First-principles data

CoAgS2 (C2/m, No. 12) by PET-OMat-S+D3(BJ) (machine-learned potential) → shear modulus (Hill average) 29.94 GPa, Young's modulus (Hill average) 81.71 GPa, highest zone-centre vibration of the computed cell 404.0 cm⁻¹, Poisson's ratio (Hill average) 0.365
Mg4ScAg (P4/mmm) by r²SCAN → formation energy -0.09 eV/atom
Hf2ZrNbN4 (P4mm) by GGA-PBEsol → volume 11.3 Å³/atom
Cd2K2OSe2 (C2/m, No. 12), +3% biaxial strain in the (010) plane by GGA-PBEsol → energy relative to the unstrained cell 7.023 meV/atom, mean in-plane stress, positive in tension 1.465 GPa
In2Ru4Lu3Y3 (I4/mmm, No. 139) by SOGGA → volume 20.4 Å³/atom
PtPdRhZr (Pmmm, No. 47) by GGA-PBEsol → volume 15.4 Å³/atom
CdScCsF6 (P312, No. 149) by r²SCAN → density 3.650 g/cm³, mean distance to the nearest neighbour 2.161 Å, lattice constant a 5.815 Å, lattice constant c 6.280 Å, mean distance from the F site to its 2 nearest neighbours 2.132 Å
InCaGe (P3m1, No. 156) by HSE06 (remark: doubtful: it includes the strain energy of another functional's geometry) → formation energy -0.39 eV/atom
GaIn5As2Sb4 (C2, No. 5), +4.5% biaxial strain in the (001) plane by GGA-PBEsol → energy relative to the unstrained cell 29.01 meV/atom, mean in-plane stress, positive in tension 3.042 GPa
fluorite-type Sn2Pt (Fm-3m, No. 225), -1% biaxial strain in the (111) plane by GGA-PBEsol → lowest optical phonon at the zone centre (negative if imaginary) 125.8 cm⁻¹
Ga2AlN2P (P3m1), -1% biaxial strain in the (11-20) plane by r²SCAN → calculated band gap 0.00 eV
SrAgAs (P4/nmm, No. 129) by GGA-PBEsol → volume 23.6 Å³/atom; vs observed: SrAgAs (P63/mmc): volume 24.55 Å³/atom (diffraction)
ZrTaNiSi3 (Amm2) by GGA-PBEsol → formation energy -0.55 eV/atom
LaAuZnSb2 (P3m1) by GGA-PBEsol → shear modulus (Hill average) 27.17 GPa, Young's modulus (Hill average) 70.61 GPa, elastic constant C11 118.1 GPa, elastic constant C12 44.46 GPa, elastic constant C13 37.96 GPa, elastic constant C33 70.77 GPa
Zn2Pt4La (I4/mmm, No. 139) by LDA → volume 16.7 Å³/atom
MgSrO2 (P4/nmm, No. 129) by vdW-DF3-opt2 → lowest optical phonon at the zone centre (negative if imaginary) 63.53 cm⁻¹